First-principles data

At the rVV10 level, TiAs₂O₆F₂ [P-3, No. 147] shows a theoretical VBM–CBM gap of 3.0 eV.

According to r2SCAN, Ca2SiTe4 [I-42m] has a harmonic average of the effective mass of holes over crystal directions of 1.386 mₑ.

At the r2SCAN level, VTaNbIr [F-43m, No. 216] (lattice fixed to that of TiTaNbIr) (remark: without LO-TO splitting) shows a highest Γ-point phonon frequency of 221 cm⁻¹.

According to PET-MAD-S 1.6 (machine-learned potential), Rb₂PdF₂I₂ [Pmm2, No. 25] has an enthalpy of formation of -1.8 eV atom⁻¹.

According to HSE06, Rh₂PtIn [P4/mmm, No. 123] has a theoretical VBM–CBM gap of 0.0 eV.

According to TM, MgYNO [P4/mmm, No. 123] has a me* of 0.27 mₑ.

At the PET-OMAD-S (machine-learned potential) level, BSi₂Bi [I-42d, No. 122] shows an average volume per atom of 19 Å^3/atom.

According to PBEsol, CaPb₄Se₅ [I4/m, No. 87] has a single-crystal elastic constant C33 of 134.9 GPa, a single-crystal elastic constant C44 of 17.29 GPa, a highest Γ-point phonon frequency of the simulation cell of 175.4 cm⁻¹, a Poisson's ratio from the Hill-averaged bulk and shear moduli of 0.268, a polycrystalline P-wave velocity of 3.505 km/s and a transverse wave speed cT in a polycrystalline solid of 1.973 km/s.

At the PBEsol level, NaAcPb2Se3S [Immm] (remark: doubtful) shows a mean clamped-ion dielectric constant of 12.85 and a long-wavelength index of refraction (isotropic average) of 3.584.

At the B3PW91 level, Ga6As5Sb [Pmm2] shows a theoretical lowest direct bandgap of 1.265 eV.

According to SCAN+rVV10, Al3P2As [P-4m2] has an enthalpy of formation of -0.7 eV atom⁻¹.

Experimentally, ZnCdSe2 (alloy, F-43m) has a band gap of 2.1 eV (experimental value quoted from Adachi's 2009 compilation). According to CAM-B3LYP, ZnCdSe₂ [P-4m2, No. 115] has a theoretical lowest direct bandgap of 4.354 eV.